- NbCr [Pm-3m]: r²SCAN+rVV10 N(E) within ~0.2 eV of E<sub>F</sub> 0.829 states/eV per atom, average Fermi velocity 5.656 10⁵ m/s
- monoclinic Ti<sub>2</sub>Mo<sub>3</sub>Si<sub>4</sub> [P2<sub>1</sub>/c, #14], (100) surface plane, 12.3 Å thick layer: DFT-LDA (remark: doubtful: it includes the strain energy of another functional's geometry) surface energy σ 2.21 J m-2
- tetragonal ordered AlP<sub>0.4</sub>Sb<sub>0.6</sub> [I-4m2, #119]: r²SCAN enthalpy of formation -0.39 eV/atom
- orthorhombic Ba<sub>2</sub>HfOS<sub>3</sub> [Immm, #71], arsenic-for-sulfur substitution (next to 1 Hf), substitution level 1/15: r²SCAN net μ<sub>spin</sub> per cell 1 Bohr magnetons, largest on-site spin moment 0.516 Bohr magnetons
- Ga6Te4SeS, neutral Te vacancy (site 4 of 4) in a sheet, 60-atom cell: HISS (remark: doubtful) ionization energy 6.02 eV
- tetragonal Cd<sub>2</sub>GeSe<sub>4</sub> [I-42m, #121], neutral missing selenium atom, 35-atom supercell, referenced to the pure elements: HSE ΔE<sub>f</sub> 1.97 eV
- tetragonal Ga<sub>4</sub>PAs<sub>2</sub>Sb [I-4, #82]: mTASK CBM effective mass 0.08 mₑ
- PdSnSe4, neutral Se-on-Sn antisite in a sheet, 36-atom cell: MS-B86bl CBM depth below vacuum 4.85 eV
- monoclinic GeCu<sub>2</sub>O<sub>4</sub> [C2/c, #15], lead-for-germanium substitution, substitution level 1/4: GGA-PBEsol (remark: doubtful: it relaxed to a cell whose proportions differ from the given one's by over 8%) computed energy gap between occupied and unoccupied states 0.000 eV
- ordered Sc<sub>0.6</sub>Ga<sub>0.4</sub>N, (001)-cut slab, approx. thickness: 8 Å, orientation: {110} (parent cubic basis), substitution: As for outermost N: optB88-vdW work function φ 4.72 eV
- RhNiP [P4/nmm], (100) surface, 6.9 Å film: r²SCAN mean nearest-neighbour (NN) spacing 2.244 Å, slab thickness between the outermost nuclei 5.281 Å, shortest nearest-neighbor distance 2.213 Å
- hexagonal HfTaNb<sub>4</sub>N<sub>6</sub> [P-6m2, #187], carbon-for-nitrogen substitution (next to 3 Nb and 3 Ta), substitution level 1/24: GGA-PBEsol N(E) within ~0.4 eV of E<sub>F</sub> 0.267 states/eV per atom
- ordered NbW<sub>0.5</sub>Mo<sub>0.5</sub>, (110)-cut slab, ≈9 Å thick, Mo → Ta substitution at the outermost Mo sites: GGA-PBEsol N(E) within ~0.2 eV of E<sub>F</sub> 0.887 states/eV per atom
- FrTl3I4 [Cmmm]: HSE computed largest gap near E<sub>F</sub> 3.223 eV, computed energy gap between occupied and unoccupied states 3.223 eV
- rhombohedral lanthanum lutetium oxide (LaLuO<sub>3</sub>) [R-3, #148]: r²SCAN second-order elastic constant C<sub>44</sub> 50.02 GPa, Poisson's ratio ν<sub>H</sub> in the Hill approximation 0.330, longitudinal acoustic velocity (polycrystalline average) 5.063 km s⁻¹, aggregate shear-wave velocity V<sub>S</sub> 2.549 km s⁻¹, Θ<sub>D</sub> (elastic) 340.9 K
- cubic TiRuCoAl [F-43m, #216]: GGA-PBEsol enthalpy of formation -0.73 eV/atom
- LaCuO3 [P21/c]: SevenNet-0 (machine-learned potential) mean atomic volume 15.4 Å3/atom [experiment: LaCuO3 (P4/mmm): volume 11.59 Å³/atom (diffraction)]
- monoclinic KP<sub>2</sub>BiSe<sub>6</sub> [P2<sub>1</sub>, #4]: RS-DDH computed largest gap near E<sub>F</sub> 2.826 eV, computed energy gap between occupied and unoccupied states 2.826 eV
- Mg4CuZn [I422], (100) surface, 6.5 Å film: r²SCAN+D3(BJ) work function φ 3.47 eV
- tetragonal FeIr<sub>4</sub>Al<sub>3</sub> [P4/mmm, #123], neutral missing iridium atom, 32-atom host supercell: r²SCAN N(E) within ~0.4 eV of E<sub>F</sub> 0.244 states/eV per atom, near-E<sub>F</sub> spin polarization -0.53 %, net μ<sub>spin</sub> per cell 17.23 Bohr magnetons, largest on-site spin moment 3.468 Bohr magnetons
- Mg4NiAu2 [R-3m], (10-10) surface, 3.9 Å film: rMS-RPBEl N(E) within ~0.2 eV of E<sub>F</sub> 0.453 states/eV per atom
- orthorhombic Ce<sub>2</sub>Co<sub>3</sub>IrB<sub>4</sub>C<sub>2</sub> [C222, #21]: MACE-MPA-0 (machine-learned potential) enthalpy of formation -0.53 eV/atom
- TiMnIr2Co2Al2 [P-4m2]: PBEsol+DMFT largest persistent d-electron local moment in the paramagnet 3.526 Bohr magnetons, largest instantaneous d-electron local moment 3.693 Bohr magnetons
- monoclinic Na<sub>5</sub>NpO<sub>6</sub> [C2/m, #12], neutral missing oxygen atom (site 2 of 2), 36-atom host supercell: PBE0-1/3 computed energy gap between occupied and unoccupied states 3.755 eV, net μ<sub>spin</sub> per cell 2 Bohr magnetons, largest on-site spin moment 1.025 Bohr magnetons